W2TiC2Si in Cm by SevenNet-l3i5 (machine-learned potential) (remark: doubtful: it relaxed to a cell whose proportions differ from the given one's by over 8%) => lowest zone-centre optic mode frequency (negative when imaginary) 122.9 1/cm
Rb2NbCl6 in Fm-3m by v2-sregTM => DOS within ~0.2 eV of EF 1.183 states/eV per atom
BaRh2Sb in R-3m by DFT (r2SCAN) => ρλ figure of merit for basal-plane transport 16.89 10⁻¹⁶ Ω m²
PdPtH6 in R-3, -1.6% isotropic strain within the (10-10) plane by hybrid DFT (HSE06) => DOS within ~0.2 eV of EF 0.107 states/eV per atom, strain energy per atom 1.063 meV atom⁻¹, average of the two in-plane principal stresses (tension taken as positive) -1.279 GPa
ZrRh2Au in P4/mmm by rev-vdW-DF2 => E_f -0.69 eV atom⁻¹
Cu3Sn in Pm-3m by hybrid DFT (HSE06) => atomic volume 14.5 A^3/atom; vs experiment: Cu3Sn (Cmcm): volume 14.29 Å³/atom (293 K, diffraction)
YScIn2N4 in C2/m by DFT (r2SCAN) => lowest zone-centre optic mode frequency (negative when imaginary) 121.2 1/cm, mean high-frequency relative permittivity 8.063, direction-averaged n(0) 2.840
OsGaTl in I4mm by DFT (PBEsol) => DOS within ~0.2 eV of EF 0.218 states/eV per atom, mean Fermi velocity ⟨vF⟩ 4.941 10⁵ m/s, G_Hill 56.36 GPa, Young's modulus (Voigt–Reuss–Hill average) 144.4 GPa, single-crystal elastic constant C11 203.0 GPa, single-crystal elastic constant C12 124.6 GPa
Cd6SeTe5 in P-4m2 by DFT (r2SCAN) => mh* (harmonic average over directions) 0.227 mₑ
FrBiN2 in Fd-3m by PET-MAD-S 1.6 (machine-learned potential) (remark: without LO-TO splitting) => highest phonon wavenumber at q = 0 (without LO–TO splitting) 755 1/cm
NaSrBi in F-43m by DFT (PBEsol) => bulk modulus B 24 GPa
MgIn2SeSTe2 in P1 by MACE-MPA-0 (machine-learned potential) => E_f -0.63 eV atom⁻¹